Within r2SCANh, zero-dimensional perovskite tetracesium lead hexabromide is found to have a formation energy from the elements of -1.83 eV/atom.
Within optB88-vdW, D019 Sc3In is found to have an atomic volume of 22.8 Å3/atom. In the lab, Sc3In (P63/mmc) shows a volume of 23.13 Å³/atom (diffraction).
Within GGA-PBE, CeOs4P12 (cerium osmium phosphide) (No. 204) is found to have a magnetic moment per atom of 0.00 Bohr magnetons per atom.
potassium tantalate (No. 221) was studied in revPBE (remark: of the electrons alone, at long wavelengths), where its real part of the refractive index equals 2.33 and its Δn equals 0.000. When KTaO3 (Pm-3m) is measured, the refractive index is 2.24 (cubic, single crystal, at 623 nm).
LuMnO3 (P63cm) was studied in RPBE, where its formation energy from the elements equals -2.50 eV/atom.
Within HSEsol, MoBr3 (Pmmn) is found to have a lattice constant a of 6.133 Å, a unit cell dimension b of 11.857 Å and a c of 6.844 Å. As measured, MoBr3 (Pmmn) has a = 6.077, b = 11.442, c = 6.605 Å (X-ray diffraction, on the paper's own axes).
sodium lutetium sulfide (No. 166) was studied in r2SCAN+rVV10, where its lattice constant a equals 3.870 Å and its c equals 19.677 Å. In experiments on it, a = 3.891 Å (X-ray diffraction).
Within HSE06+D3, sulvanite copper niobium selenide (No. 215) is found to have a calculated energy gap of 2.17 eV. Measurements on it find an optical gap of 2.17 eV (from a Tauc plot for direct transitions, at an unstated temperature, by diffuse reflectance, on a powder).